Computed values

crystal, symmetry, case, theory, remark, result, experiment
AuGa4Pt3Sr2, C222, "Al incorporated on the Ga sublattice (site 1 of 3), 1 in 12", r2SCAN, -, density of states within about 0.4 eV of the Fermi level 0.456 states/eV per atom, -
AtBr3Tl4, Cmmm, -, HSE06, -, theoretical widest gap near the Fermi level 2.615 eV; theoretical gap between filled and empty levels 2.615 eV, -
CHf6N7Zr2, Pmmm, "P incorporated on the N sublattice (site 5 of 5), 1 in 14", optB88-vdW, -, density of states within about 0.4 eV of the Fermi level 0.293 states/eV per atom, -
Hf2ZrRhAu2Al3, Amm2, "Ta substituting for Zr, 1 in 4", rMS-RPBEl, -, density of states within about 0.4 eV of the Fermi level 0.499 states/eV per atom, -
K2TeBr6, P21/c, -, DSH, -, theoretical widest gap near the Fermi level 4.236 eV; theoretical gap between filled and empty levels 4.236 eV, optical gap 2.17 eV (optical)
Cu4Hf3Si2, P-62m, "Ag incorporated on the Cu sublattice (12-fold site), 1 in 12", SevenNet-l3i5 (machine-learned potential), -, substitution energy 0.5 eV, -
ScTe, P63/mmc, "B substituting for Te (site 2 of 2), 1 in 16", r2SCAN, -, density of states within about 0.4 eV of the Fermi level 0.613 states/eV per atom, -
(100) Fe7Ir surface, I4/mmm, 8.0 Å film, PBEsol, -, surface energy 2.8 J/m², -
Se5V, -, sheet, r2SCAN, -, spin polarisation near the Fermi level 39.76 %; largest spin moment on one atom 1.304 μB, -
Ti8In, I4/mmm, "(100) surface, 4.4 Å film", r2SCAN, -, density of states within about 0.2 eV of the Fermi level 1.611 states/eV per atom, -
Cu2V2O7, Fdd2, "(010) surface, 15.2 Å film", MACE-MPA-0 (machine-learned potential), not the ground state, surface energy 0.2 J/m², -
Li2Cu6ZrTiTe8, F-43m, -, rSCAN, -, hole mass (harmonic mean over directions) 0.461 m_e, -
(110) CaIrO3-type CoF3Na surface, -, 8.5 Å film, r2SCAN+rVV10, -, net moment 0.6 μB per atom, -
V11Pt, Immm, "(001) surface, 18.7 Å film", r2SCAN, -, theoretical band gap 0.0 eV, -
LT-GePtTi, -, "Co incorporated on the Ti sublattice, 1 in 8", r2SCAN, -, lattice constant a 5.942 Å; mean distance from the doped site to its 4 nearest neighbours 2.588 Å; change in volume per atom -0.398 %, -
(11-20) WC-type NTa surface, -, 4.4 Å film, r2SCAN, -, density of states within about 0.2 eV of the Fermi level 1.024 states/eV per atom, -